LiBSiO4 (I-4): calculated and measured properties

Lattice constant a. Calculations give 4.391 Å with r²SCAN, 4.441 Å with PBE, 4.407 Å with PBEsol and 4.397 Å with HSE06. In the lab it is 4.379 Å (diffraction) and 4.399 Å.

Volume. Calculations give 9.398 Å³/atom with PBEsol+D3(BJ), 9.753 Å³/atom with SevenNet-l3i5 (machine-learned potential), 9.485 Å³/atom with PET-OMAD-S (machine-learned potential), 9.64 Å³/atom with optPBE-vdW, 9.484 Å³/atom with PBEsol, 9.3 Å³/atom with r2SCAN+rVV10, 9.43 Å³/atom with HSE06, 9.499 Å³/atom with MACE-MPA-0+D3(BJ) (machine-learned potential), 9.31 Å³/atom with r2SCAN+D4, 9.4 Å³/atom with r²SCAN, 9.741 Å³/atom with SevenNet-0 (machine-learned potential), 9.71 Å³/atom with PBE, 9.476 Å³/atom with SevenNet-l3i5+D3(BJ) (machine-learned potential) and 9.24 Å³/atom with r2SCAN0. Experiment gives 9.29 Å³/atom (diffraction).

Lattice constant c. Calculations give 6.837 Å with PBEsol, 6.829 Å with r²SCAN, 6.842 Å with HSE06 and 6.899 Å with PBE. In the lab it is 6.837 Å and 6.778 Å (single crystal, single-crystal diffraction).